Relaxed structures from a DFT study of interstitial Cr in NbO2 (I41/a)

They can include metastable forms and reference structures, such as a clean host or a free molecule. Learned potentials proposed many of the starting structures, and made any amorphous part.

A periodic cell (CrNb32O64, charge +6), relaxed in DD-RSH-CAM with forces of up to 0.13 eV/Å left:
97
Lattice="-6.8629 -6.8629 -2.9952 -6.8629 6.8629 -2.9952 0 0 -11.981" pbc="T T T"
Nb -11.912 -1.672 -16.596
O -12.298 0.368 -16.626
Nb -8.686 -1.667 -15.187
O -7.111 -4.918 -15
O -10.252 1.624 -15.034
O -7.031 1.754 -15.013
Nb -8.819 4.722 -14.98
O -10.654 -1.654 -14.948
Nb -5.152 -1.833 -13.706
Nb -8.622 1.821 -13.69
O -8.578 -0.294 -13.467
O -5.131 0.191 -13.455
O -8.622 -3.03 -13.43
O -12.119 0.26 -13.436
O -5.111 3.215 -13.445
O -5.194 -3.792 -13.278
O -8.586 3.768 -13.298
Nb -8.431 -1.654 -12.159
Nb -5.333 1.685 -12.124
O -7.268 -5.097 -12.009
O -3.781 -1.828 -11.963
O -10.532 -1.719 -11.952
Cr -0.117 0.034 -11.974
O -10.005 1.683 -12.035
O -7.21 1.686 -11.966
O -3.207 1.695 -11.951
O -6.486 5.156 -11.999
O -6.554 -1.698 -11.928
Nb -5.299 -5.189 -11.78
Nb -11.893 1.683 -11.809
Nb -8.4 5.182 -11.801
O -1.52 -0.397 -10.639
Nb -1.759 1.727 -10.56
O -5.196 -3.772 -10.489
O -8.596 -2.99 -10.456
O -8.613 -0.359 -10.456
O -12.04 0.16 -10.455
O -8.606 3.644 -10.54
O -5.147 0.315 -10.419
O -5.159 3.083 -10.425
Nb -8.597 -5.014 -10.308
Nb -5.162 -1.693 -10.309
Nb -8.646 1.659 -10.336
Nb -5.165 5.093 -10.324
O -3.61 -1.641 -9.059
O -7.081 -5.093 -9.04
O -10.64 -1.719 -8.961
O -6.631 -1.681 -8.965
O -7.122 1.703 -9.005
Nb -5.025 1.713 -9.016
O -3.135 1.736 -8.978
Nb -8.727 -1.689 -8.925
O -10.153 1.638 -8.907
O -6.681 5.1 -8.93
Nb -8.602 -5.087 -7.651
Nb -8.599 1.746 -7.656
Nb -5.17 5.028 -7.658
O -8.558 -3.078 -7.562
Nb -5.107 -1.63 -7.631
O -8.587 -0.276 -7.565
O -5.145 -3.634 -7.453
O -1.713 -0.144 -7.526
O -5.149 0.384 -7.494
O -5.165 3.012 -7.5
O -8.567 3.785 -7.469
Nb -11.971 -1.689 -7.352
O -12.282 0.297 -7.303
Nb -5.327 -5.16 -6.197
Nb -1.862 -1.679 -6.167
Nb -8.438 5.231 -6.164
O -10.457 -1.699 -6.063
O -7.254 -5.163 -5.976
O -6.504 -1.68 -6.018
O -7.198 1.725 -6.042
O -10.011 1.819 -6.013
O -3.241 1.751 -6.015
O -6.501 5.114 -5.966
O -3.749 -1.673 -5.938
Nb -8.398 -1.662 -5.835
Nb -5.333 1.682 -5.799
O -5.158 -3.767 -4.675
O -8.578 3.793 -4.69
O -8.637 -3.165 -4.529
O -8.62 -0.164 -4.52
O -1.649 -0.248 -4.537
O -5.191 0.313 -4.506
O -5.157 3.093 -4.524
Nb -5.132 -1.818 -4.286
Nb -8.612 1.844 -4.265
O -3.128 1.689 -3.065
Nb -4.98 -4.742 -2.99
O -6.72 -1.714 -2.965
O -6.629 4.994 -2.975
O -3.528 -1.619 -2.945
Nb -5.07 1.694 -2.797
O -1.503 -0.462 -1.363
Nb -1.8 1.696 -1.435

A periodic cell (CrNb32O64, charge +5, net moment 1 μB), relaxed in DD-RSH-CAM with forces of up to 0.16 eV/Å left:
97
Lattice="-6.8629 -6.8629 -2.9952 -6.8629 6.8629 -2.9952 0 0 -11.981" pbc="T T T"
Nb -11.981 -1.718 -16.687
O -11.971 0.224 -16.398
Nb -8.683 -2.07 -14.99
O -10.565 -1.843 -14.987
O -10.067 1.695 -14.926
O -7.082 1.664 -14.916
Nb -8.572 -5.055 -13.69
Nb -5.1 -1.618 -13.651
Nb -8.578 1.497 -13.637
O -8.589 -0.434 -13.454
O -5.193 3.129 -13.477
O -8.494 3.676 -13.502
O -5.123 -3.605 -13.437
Nb -11.967 -1.631 -13.432
O -11.97 0.423 -13.412
O -5.195 0.355 -13.428
O -8.596 -3.083 -13.283
Nb -1.859 -1.784 -12.16
Nb -8.425 5.097 -12.239
Nb -5.305 -5.101 -12.144
Nb -5.3 1.806 -12.082
O -7.17 -5.133 -11.958
O -10.565 -1.697 -11.973
O -6.533 -1.697 -11.978
O -3.747 -1.699 -11.958
O -7.261 1.692 -11.953
O -6.456 5.138 -11.961
O -9.927 1.765 -11.939
O -3.344 1.789 -11.897
Nb -8.382 -1.717 -11.799
O -5.193 0.328 -10.67
Nb -11.967 -1.678 -10.572
O -5.121 -3.74 -10.479
O -8.573 -3.119 -10.505
O -1.645 -0.356 -10.503
O -8.607 -0.275 -10.5
O -11.97 0.47 -10.459
Nb -8.691 1.744 -10.431
O -5.381 2.977 -10.372
O -8.305 3.767 -10.357
Nb -5.098 -1.63 -10.267
Nb -5.109 -5.042 -9.094
O -7.051 -5.135 -8.951
O -10.628 -1.707 -8.986
O -6.69 -1.711 -9.044
Nb -4.939 1.296 -8.986
O -7.197 1.608 -9.015
O -3.129 1.589 -9.025
O -10.011 1.783 -9.003
Cr -6.785 3.488 -9.017
O -6.646 5.414 -8.996
O -3.478 -1.834 -8.923
Nb -8.693 -1.715 -8.844
Nb -5.124 -1.642 -7.72
O -1.698 -0.349 -7.697
O -5.377 3.028 -7.68
O -8.302 3.782 -7.687
O -11.993 0.386 -7.555
O -5.148 -3.799 -7.484
O -8.608 -3.223 -7.505
O -8.587 -0.178 -7.534
Nb -8.651 1.801 -7.473
Nb -11.991 -1.6 -7.329
O -5.206 0.319 -7.337
Nb -1.735 1.617 -7.293
Nb -8.383 -1.712 -6.213
O -3.362 1.793 -6.109
O -7.218 -5.138 -5.993
Nb -5.371 -5.124 -6.005
O -6.51 -1.75 -6.009
O -10.479 -1.696 -6.001
O -3.727 -1.656 -6.018
Nb -1.904 -1.284 -6.006
O -9.966 1.728 -5.999
O -7.259 1.697 -5.989
O -6.491 5.197 -6.027
Nb -11.953 1.736 -5.835
Nb -5.291 1.75 -5.811
Nb -8.411 5.133 -5.768
O -8.575 -3.072 -4.669
Nb -1.794 1.621 -4.714
O -5.108 -3.759 -4.557
O -5.18 0.209 -4.562
O -8.572 -0.426 -4.472
O -5.215 3.273 -4.508
O -8.564 3.58 -4.514
Nb -8.628 -5.037 -4.281
Nb -5.134 -1.779 -4.333
O -1.776 -0.339 -4.321
Nb -8.579 1.478 -4.307
Nb -5.023 1.726 -3.165
O -7 -5.113 -3.07
O -3.592 -1.788 -3.059
O -6.64 -1.802 -2.985
O -6.638 5.164 -2.976
O -3.164 1.716 -2.945
O -1.698 -0.235 -1.471

A periodic cell (CrNb32O64, charge +4), relaxed in DD-RSH-CAM with forces of up to 0.12 eV/Å left:
97
Lattice="-6.8629 -6.8629 -2.9952 -6.8629 6.8629 -2.9952 0 0 -11.981" pbc="T T T"
Nb -11.993 -1.719 -16.689
O -11.967 0.214 -16.413
O -6.987 -5.097 -15.024
Nb -8.719 -2.062 -14.986
O -10.618 -1.879 -14.936
O -10.067 1.709 -14.933
O -7.082 1.667 -14.917
Nb -8.574 -5.023 -13.688
Nb -5.125 -1.671 -13.662
Nb -8.584 1.517 -13.632
O -11.955 0.377 -13.457
O -5.186 3.135 -13.479
O -8.499 3.682 -13.494
O -5.126 -3.614 -13.413
O -8.601 -0.418 -13.448
O -5.193 0.317 -13.448
O -8.634 -3.058 -13.272
Nb -8.449 5.114 -12.231
Nb -5.302 -5.128 -12.143
Nb -1.88 -1.775 -12.143
Nb -11.888 1.727 -12.122
Nb -5.295 1.754 -12.137
O -7.167 -5.134 -11.967
O -6.558 -1.7 -11.966
O -3.763 -1.713 -11.96
O -10.649 -1.625 -11.961
O -7.215 1.715 -11.955
O -6.468 5.136 -11.965
O -9.935 1.767 -11.927
O -3.331 1.765 -11.904
Nb -8.404 -1.67 -11.784
O -5.18 0.306 -10.677
O -5.121 -3.768 -10.461
O -8.605 -3.103 -10.517
O -1.651 -0.347 -10.503
O -8.595 -0.246 -10.487
O -11.986 0.462 -10.464
O -5.297 2.99 -10.414
Nb -5.192 5.055 -10.388
Nb -5.122 -1.659 -10.268
Nb -8.605 1.828 -10.324
O -8.284 3.848 -10.343
O -7.038 -5.156 -8.961
O -10.676 -1.742 -9.047
O -6.717 -1.723 -9.041
Nb -4.954 1.24 -8.987
O -7.042 1.636 -8.99
O -3.135 1.587 -9.022
O -10.075 1.804 -8.966
Cr -6.612 3.622 -9.024
O -6.583 5.555 -8.979
O -3.499 -1.837 -8.927
Nb -8.72 -1.694 -8.866
Nb -5.146 -1.67 -7.719
O -1.699 -0.351 -7.694
O -8.286 3.863 -7.692
O -11.999 0.377 -7.551
Nb -8.595 1.866 -7.618
O -5.29 3.034 -7.608
Nb -5.191 5.001 -7.593
O -5.158 -3.8 -7.502
O -8.629 -3.208 -7.522
O -8.591 -0.164 -7.533
Nb -12.003 -1.589 -7.341
O -5.179 0.291 -7.325
Nb -1.728 1.616 -7.287
Nb -8.412 -1.696 -6.24
Nb -5.347 -5.14 -6.066
O -3.351 1.769 -6.09
O -7.211 -5.129 -5.969
O -6.535 -1.751 -6.009
O -10.49 -1.696 -6.001
O -3.739 -1.659 -6.012
Nb -1.919 -1.324 -6.001
O -7.23 1.708 -6
O -9.957 1.758 -6.031
O -6.509 5.193 -6.019
Nb -11.892 1.735 -5.854
Nb -5.293 1.721 -5.782
Nb -8.443 5.153 -5.759
O -8.603 -3.052 -4.672
Nb -1.763 1.616 -4.72
O -5.127 -3.753 -4.552
O -8.599 -0.418 -4.473
O -5.184 0.195 -4.527
O -5.202 3.263 -4.505
O -8.565 3.595 -4.511
Nb -8.602 -5.012 -4.274
Nb -5.162 -1.82 -4.337
O -1.777 -0.343 -4.316
Nb -8.574 1.49 -4.329
Nb -5.007 1.724 -3.152
O -3.611 -1.782 -3.056
O -6.674 -1.807 -2.98
O -6.64 5.158 -2.985
O -3.154 1.716 -2.938
O -1.703 -0.228 -1.459

A periodic cell (CrNb32O64, charge +4), relaxed in DD-RSH-CAM with forces of up to 0.14 eV/Å left:
97
Lattice="-6.8629 -6.8629 -2.9952 -6.8629 6.8629 -2.9952 0 0 -11.981" pbc="T T T"
Nb -11.983 -1.718 -16.693
O -11.973 0.22 -16.402
O -7.004 -5.116 -15.036
Nb -8.681 -2.072 -14.989
O -10.566 -1.844 -14.991
O -10.071 1.7 -14.935
O -7.085 1.662 -14.912
Nb -8.577 -5.041 -13.691
Nb -5.104 -1.631 -13.653
Nb -8.589 1.503 -13.63
O -5.193 3.14 -13.481
O -8.495 3.674 -13.5
O -5.129 -3.604 -13.442
Nb -11.969 -1.661 -13.435
O -8.594 -0.429 -13.45
O -5.189 0.346 -13.43
O -11.969 0.411 -13.436
O -8.593 -3.074 -13.278
Nb -5.308 -5.102 -12.151
Nb -1.859 -1.784 -12.152
Nb -8.424 5.101 -12.234
Nb -11.916 1.8 -12.111
Nb -5.319 1.794 -12.1
O -7.169 -5.136 -11.964
O -10.564 -1.691 -11.974
O -6.534 -1.691 -11.979
O -3.749 -1.707 -11.958
O -7.239 1.696 -11.952
O -6.46 5.141 -11.966
O -9.961 1.761 -11.937
O -3.346 1.792 -11.89
Nb -8.389 -1.705 -11.788
O -5.178 0.323 -10.674
Nb -11.97 -1.692 -10.57
O -5.131 -3.737 -10.484
O -8.572 -3.12 -10.503
O -1.65 -0.355 -10.499
O -8.605 -0.274 -10.486
O -11.991 0.467 -10.473
O -5.358 2.995 -10.367
Nb -5.102 -1.639 -10.268
Nb -8.66 1.76 -10.327
O -8.295 3.776 -10.339
O -7.048 -5.144 -8.952
O -10.632 -1.706 -8.986
O -6.693 -1.707 -9.042
Nb -4.931 1.27 -8.987
O -7.089 1.595 -8.984
O -3.12 1.602 -9.02
O -10.125 1.781 -8.96
Cr -6.751 3.497 -9.008
O -6.638 5.422 -9
O -3.479 -1.843 -8.922
Nb -8.691 -1.718 -8.848
Nb -5.122 -1.651 -7.722
O -1.697 -0.351 -7.698
O -5.351 3.058 -7.665
O -8.289 3.802 -7.689
O -12.021 0.381 -7.55
Nb -8.652 1.804 -7.603
O -5.172 -3.792 -7.493
O -8.611 -3.224 -7.505
O -8.585 -0.185 -7.522
Nb -11.995 -1.586 -7.333
O -5.178 0.31 -7.333
Nb -1.733 1.611 -7.283
Nb -8.386 -1.715 -6.22
O -3.36 1.796 -6.102
O -7.236 -5.141 -5.974
Nb -5.373 -5.12 -6.036
O -10.477 -1.696 -6.004
O -6.511 -1.745 -6.009
O -3.73 -1.666 -6.014
Nb -1.903 -1.298 -6.003
O -9.976 1.729 -6.014
O -7.249 1.695 -6
O -6.493 5.205 -6.022
Nb -11.919 1.735 -5.848
Nb -5.315 1.75 -5.809
Nb -8.414 5.133 -5.767
O -8.574 -3.068 -4.669
Nb -1.784 1.613 -4.718
O -5.145 -3.748 -4.551
O -5.179 0.211 -4.558
O -8.577 -0.424 -4.474
O -5.216 3.275 -4.51
O -8.562 3.583 -4.511
Nb -8.624 -5.032 -4.277
Nb -5.139 -1.789 -4.335
O -1.772 -0.344 -4.319
Nb -8.578 1.481 -4.325
Nb -5.028 1.731 -3.166
O -3.594 -1.785 -3.059
O -6.646 -1.786 -2.985
O -6.641 5.166 -2.979
O -3.169 1.717 -2.942
O -1.71 -0.239 -1.47

A periodic cell (CrNb32O64, charge +3, net moment 3 μB), relaxed in DD-RSH-CAM with forces of up to 0.16 eV/Å left:
97
Lattice="-6.8629 -6.8629 -2.9952 -6.8629 6.8629 -2.9952 0 0 -11.981" pbc="T T T"
Nb -11.989 -1.589 -16.704
O -11.949 0.358 -16.278
O -7.001 -5.229 -15.008
Nb -8.689 -2.086 -14.978
O -10.55 -1.859 -15.002
O -10.061 1.709 -14.975
O -7.094 1.68 -14.937
O -6.736 5.154 -14.906
Nb -8.575 -5.04 -13.701
Nb -5.107 -1.926 -13.602
Nb -8.582 1.48 -13.643
O -5.126 -3.813 -13.516
O -8.58 -0.404 -13.501
O -11.961 0.285 -13.457
O -5.198 0.316 -13.471
O -5.21 3.14 -13.503
O -8.556 3.695 -13.467
O -8.558 -3.095 -13.298
Nb -11.95 -1.713 -13.332
Nb -8.384 5.128 -12.254
Nb -1.83 -1.784 -12.174
Nb -5.283 1.721 -12.228
O -7.184 -5.159 -11.995
O -10.448 -1.724 -12.034
O -6.512 -1.707 -11.987
O -3.774 -1.693 -11.959
O -7.243 1.723 -11.971
O -9.936 1.782 -11.963
O -6.505 5.148 -11.969
O -3.347 1.78 -11.914
Nb -5.314 -5.094 -11.766
Nb -8.418 -1.71 -11.756
Nb -11.935 -1.653 -10.62
O -5.194 0.389 -10.619
O -5.125 -3.571 -10.493
O -8.547 -3.226 -10.46
O -1.699 -0.338 -10.503
O -8.58 -0.159 -10.458
O -11.952 0.408 -10.457
Nb -8.657 1.811 -10.472
Nb -5.117 -1.589 -10.297
O -5.387 3.015 -10.315
O -8.317 3.815 -10.329
Nb -5.096 -5.071 -9.132
Nb -8.726 -1.704 -9.142
O -6.665 -1.679 -8.952
Nb -4.918 1.445 -8.984
O -7.2 1.627 -8.974
O -3.1 1.651 -9.01
O -10.017 1.796 -8.994
Cr -6.808 3.517 -8.98
O -6.688 5.438 -8.958
O -7.033 -5.125 -8.913
O -3.552 -1.772 -8.936
O -10.613 -1.709 -8.918
Nb -5.123 -1.609 -7.69
O -1.735 -0.349 -7.694
O -11.978 0.411 -7.696
O -5.356 3.069 -7.677
O -8.33 3.754 -7.645
O -5.125 -3.656 -7.474
O -8.553 -3.121 -7.512
O -8.556 -0.265 -7.511
Nb -8.665 1.771 -7.517
O -5.18 0.355 -7.37
Nb -12.015 -1.567 -7.277
Nb -1.725 1.615 -7.27
Nb -5.354 -5.044 -6.151
Nb -8.424 -1.712 -6.206
O -3.363 1.801 -6.075
O -7.212 -5.118 -6
O -10.423 -1.681 -5.989
O -6.522 -1.734 -5.982
O -3.737 -1.646 -5.984
Nb -1.901 -1.252 -5.995
Nb -11.957 1.365 -5.973
O -9.973 1.636 -6.039
O -7.264 1.686 -6.015
O -6.51 5.18 -6.017
Nb -5.301 1.742 -5.78
Nb -8.397 5.131 -5.773
O -8.54 -3.066 -4.689
Nb -1.782 1.641 -4.703
O -5.135 -3.813 -4.548
O -8.55 -0.437 -4.509
O -5.183 0.203 -4.522
O -5.237 3.257 -4.455
O -8.593 3.56 -4.537
Nb -8.615 -5.036 -4.292
Nb -5.145 -1.863 -4.314
O -1.784 -0.306 -4.302
Nb -8.579 1.492 -4.31
Nb -5.015 1.728 -3.161
O -3.613 -1.812 -3.05
O -6.635 -1.806 -2.978
O -3.136 1.75 -2.964
O -1.737 -0.228 -1.479

A periodic cell (CrNb32O64, charge +2), relaxed in DD-RSH-CAM with forces of up to 0.15 eV/Å left:
97
Lattice="-6.8629 -6.8629 -2.9952 -6.8629 6.8629 -2.9952 0 0 -11.981" pbc="T T T"
O -11.986 0.181 -16.488
O -7 -5.082 -15.018
Nb -8.699 -2.054 -14.987
O -7.074 1.746 -14.994
O -10.577 -1.762 -14.926
O -10.083 1.65 -14.917
Nb -8.571 -5.002 -13.696
Nb -5.115 5.002 -13.705
Nb -5.121 -1.513 -13.629
Nb -8.549 1.539 -13.637
O -5.121 -3.61 -13.456
O -5.169 0.393 -13.481
O -8.548 3.735 -13.476
Nb -12.044 -1.61 -13.367
O -8.591 -0.382 -13.426
O -12.129 0.387 -13.376
O -8.573 -3.041 -13.275
O -5.156 3.038 -13.289
Nb -8.431 5.172 -12.258
Nb -5.286 -5.143 -12.213
Nb -1.851 -1.688 -12.134
O -7.183 -5.155 -11.984
O -10.604 -1.723 -11.96
O -6.555 -1.658 -11.956
Cr -13.483 -0.153 -11.999
O -7.183 1.682 -12.017
O -3.3 1.673 -11.998
O -9.962 1.812 -12.014
O -6.492 5.151 -11.958
O -3.766 -1.669 -11.947
Nb -8.415 -1.653 -11.782
Nb -5.271 1.655 -11.74
O -5.132 -3.764 -10.673
O -8.561 3.814 -10.693
Nb -12.053 -1.589 -10.578
O -12.166 0.43 -10.592
O -8.585 -3.159 -10.515
O -8.602 -0.222 -10.484
O -1.638 -0.244 -10.529
O -5.129 3.086 -10.496
O -5.17 0.26 -10.423
Nb -5.106 -1.821 -10.25
Nb -8.583 1.859 -10.269
O -7.033 -5.025 -9.012
Nb -4.932 -4.706 -8.982
O -6.71 -1.754 -9.027
O -10.657 -1.641 -9.018
O -10.203 1.67 -9.043
O -3.058 1.667 -8.972
O -7.01 1.757 -9.023
Nb -8.776 4.786 -9.004
O -6.608 4.773 -8.984
Nb -8.726 -1.691 -8.946
O -3.488 -1.618 -8.923
Nb -5.011 1.694 -8.819
Nb -5.139 -1.841 -7.716
Nb -8.599 1.861 -7.719
O -8.541 -0.182 -7.565
O -8.565 -3.199 -7.525
O -5.126 0.171 -7.497
O -5.111 3.196 -7.457
O -12.053 0.265 -7.438
Nb -1.732 1.654 -7.37
O -5.162 -3.792 -7.292
O -1.421 -0.371 -7.337
O -8.602 3.814 -7.309
Nb -8.44 -1.668 -6.258
Nb -5.326 1.683 -6.206
O -7.204 -5.157 -6.018
O -3.747 -1.786 -5.968
O -10.395 -1.684 -5.982
O -6.534 -1.689 -5.976
O -3.218 1.644 -5.989
O -9.944 1.702 -6.026
O -7.212 1.691 -6
O -6.529 5.184 -5.982
Nb -11.859 1.713 -5.829
Nb -8.45 5.155 -5.757
Nb -5.296 -5.163 -5.718
O -8.562 -3.037 -4.685
O -1.438 -0.366 -4.7
O -5.154 3.065 -4.674
Nb -1.722 1.629 -4.64
O -5.163 -3.729 -4.499
O -8.554 -0.386 -4.478
O -5.166 0.362 -4.472
O -8.593 3.65 -4.514
Nb -8.596 1.502 -4.358
Nb -8.585 -4.987 -4.267
Nb -5.179 -1.514 -4.341
Nb -5.137 5.022 -4.267
O -3.622 -1.597 -3.064
O -3.141 1.757 -3.055
O -6.657 -1.73 -2.97
Nb -5.021 2.066 -2.993
O -6.703 5.098 -2.96
O -1.72 -0.171 -1.49

A periodic cell (CrNb32O64, charge +2), relaxed in DD-RSH-CAM with forces of up to 0.17 eV/Å left:
97
Lattice="-6.8629 -6.8629 -2.9952 -6.8629 6.8629 -2.9952 0 0 -11.981" pbc="T T T"
O -11.992 0.168 -16.48
O -7.006 -5.086 -15.014
Nb -8.664 -2.058 -14.996
O -10.536 -1.807 -14.981
O -7.078 1.745 -14.998
O -10.092 1.638 -14.915
Nb -8.578 -4.991 -13.695
Nb -5.104 4.996 -13.704
Nb -5.089 -1.547 -13.635
Nb -8.552 1.548 -13.644
O -5.168 0.381 -13.474
O -8.541 3.747 -13.476
O -5.121 -3.617 -13.441
Nb -11.969 -1.737 -13.422
O -8.569 -0.378 -13.445
O -8.576 -3.032 -13.268
O -12.195 0.402 -13.329
O -5.169 3.03 -13.284
Nb -8.414 5.183 -12.261
Nb -5.32 -5.162 -12.189
Nb -1.832 -1.685 -12.152
O -7.215 -5.131 -11.985
O -10.556 -1.653 -11.966
O -6.537 -1.657 -11.969
Cr -13.617 -0.021 -12.006
O -7.192 1.672 -12.017
O -3.3 1.663 -11.997
O -9.949 1.804 -12.011
O -6.481 5.141 -11.956
O -3.748 -1.674 -11.946
Nb -8.392 -1.616 -11.799
Nb -5.278 1.602 -11.766
O -5.132 -3.779 -10.669
O -8.543 3.82 -10.692
O -12.227 0.454 -10.638
O -8.602 -3.114 -10.525
Nb -11.964 -1.681 -10.535
O -8.581 -0.226 -10.474
O -1.63 -0.24 -10.53
O -5.127 3.041 -10.504
O -5.176 0.245 -10.421
Nb -5.085 -1.839 -10.256
Nb -8.591 1.865 -10.265
O -10.211 1.642 -9.052
O -7.09 -4.982 -9.01
Nb -4.91 -4.726 -8.981
O -6.685 -1.775 -9.036
O -10.611 -1.669 -8.956
O -3.081 1.684 -8.988
O -7.026 1.759 -9.025
Nb -8.76 4.768 -9
O -6.633 4.924 -8.977
Nb -8.684 -1.675 -8.893
O -3.471 -1.624 -8.924
Nb -5.041 1.666 -8.815
Nb -5.121 -1.859 -7.713
Nb -8.618 1.86 -7.716
O -8.522 -0.159 -7.552
O -8.562 -3.195 -7.508
O -5.127 0.145 -7.5
O -5.116 3.173 -7.465
O -12.061 0.259 -7.435
Nb -1.793 1.72 -7.377
O -5.158 -3.803 -7.291
O -1.439 -0.301 -7.341
O -8.591 3.813 -7.311
Nb -8.417 -1.653 -6.236
Nb -5.355 1.653 -6.209
O -7.227 -5.155 -6.015
O -3.733 -1.789 -5.969
O -10.385 -1.686 -5.982
O -6.51 -1.699 -5.976
O -9.959 1.702 -6.023
O -7.237 1.696 -5.996
O -3.268 1.669 -5.981
O -6.504 5.183 -5.986
Nb -11.874 1.705 -5.813
Nb -8.417 5.169 -5.764
Nb -5.32 -5.194 -5.745
O -8.537 -3.044 -4.686
O -1.449 -0.311 -4.697
O -5.177 3.057 -4.676
Nb -1.785 1.682 -4.626
O -5.166 -3.766 -4.514
O -8.539 -0.379 -4.474
O -5.172 0.349 -4.473
O -8.587 3.652 -4.52
Nb -8.613 1.512 -4.36
Nb -8.586 -4.988 -4.266
Nb -5.157 -1.525 -4.348
Nb -5.124 5.013 -4.26
O -3.602 -1.604 -3.073
O -6.628 -1.752 -2.974
O -3.16 1.763 -3.038
Nb -5.045 2.07 -2.993
O -6.698 5.095 -2.954
O -1.715 -0.165 -1.492

A periodic cell (CrNb32O64, charge +1, net moment 1 μB), relaxed in DD-RSH-CAM with forces of up to 0.11 eV/Å left:
97
Lattice="-6.8629 -6.8629 -2.9952 -6.8629 6.8629 -2.9952 0 0 -11.981" pbc="T T T"
O -11.988 0.167 -16.487
O -7.007 -5.095 -15.033
Nb -8.662 -2.075 -14.985
O -7.092 1.758 -14.999
O -10.539 -1.784 -14.944
O -10.104 1.614 -14.911
Nb -8.575 -5.01 -13.711
Nb -5.113 4.997 -13.703
Nb -5.099 -1.535 -13.621
Nb -8.561 1.51 -13.641
O -5.117 -3.623 -13.454
O -8.536 -0.359 -13.497
O -5.18 0.397 -13.454
O -8.547 3.759 -13.483
O -8.517 -3.06 -13.301
Nb -11.933 -1.726 -13.34
O -12.225 0.277 -13.299
O -5.175 3.046 -13.27
Nb -8.391 5.171 -12.264
Nb -5.32 -5.163 -12.199
Nb -1.831 -1.69 -12.166
O -7.203 -5.168 -11.987
O -10.423 -1.676 -12.015
O -6.487 -1.67 -11.972
O -3.747 -1.669 -11.95
O -7.186 1.699 -12.016
O -3.315 1.677 -11.996
O -9.969 1.799 -12.021
O -6.499 5.14 -11.954
Cr -13.714 -0.001 -11.918
Nb -8.372 -1.659 -11.765
Nb -5.287 1.615 -11.763
O -5.112 -3.782 -10.674
O -8.572 3.834 -10.686
Nb -11.907 -1.677 -10.642
O -12.255 0.434 -10.61
O -8.592 -3.202 -10.497
O -1.635 -0.25 -10.539
O -8.57 -0.141 -10.471
O -5.134 3.087 -10.485
O -5.19 0.251 -10.422
Nb -5.093 -1.844 -10.261
Nb -8.596 1.877 -10.258
Nb -8.695 -1.664 -9.151
O -7.044 -4.957 -9.06
Nb -4.94 -4.729 -8.971
O -6.683 -1.758 -8.965
O -10.219 1.635 -9.038
O -3.095 1.686 -9.033
O -7.016 1.771 -9.024
Nb -8.775 4.75 -8.979
O -6.663 4.947 -9.012
O -10.599 -1.671 -8.936
O -3.484 -1.618 -8.939
Nb -5.028 1.677 -8.81
Nb -5.115 -1.859 -7.721
Nb -8.613 1.843 -7.718
O -8.513 -0.241 -7.562
O -8.556 -3.044 -7.48
O -5.126 0.149 -7.499
O -5.132 3.188 -7.458
O -12.073 0.264 -7.437
Nb -1.801 1.678 -7.376
O -5.153 -3.804 -7.284
O -1.472 -0.328 -7.316
O -8.59 3.784 -7.297
Nb -8.418 -1.605 -6.209
Nb -5.334 1.663 -6.2
O -7.229 -5.133 -6.025
O -3.746 -1.788 -5.963
O -10.395 -1.659 -5.979
O -6.518 -1.682 -5.953
O -9.962 1.678 -6.033
O -7.224 1.664 -6.001
O -6.493 5.167 -5.99
O -3.281 1.668 -5.938
Nb -11.877 1.7 -5.809
Nb -8.374 5.171 -5.785
Nb -5.331 -5.196 -5.74
O -8.536 -3.032 -4.7
Nb -1.777 1.739 -4.662
O -5.188 3.06 -4.671
O -1.47 -0.385 -4.638
O -5.168 -3.775 -4.507
O -8.539 -0.389 -4.5
O -5.173 0.357 -4.456
O -8.591 3.636 -4.524
Nb -8.614 1.54 -4.354
Nb -8.6 -4.989 -4.283
Nb -5.15 -1.516 -4.332
Nb -5.124 5.008 -4.272
O -3.612 -1.622 -3.05
O -6.63 -1.747 -2.972
O -3.181 1.814 -3.007
Nb -5.038 2.073 -2.981
O -6.7 5.101 -2.951
O -1.719 -0.16 -1.502
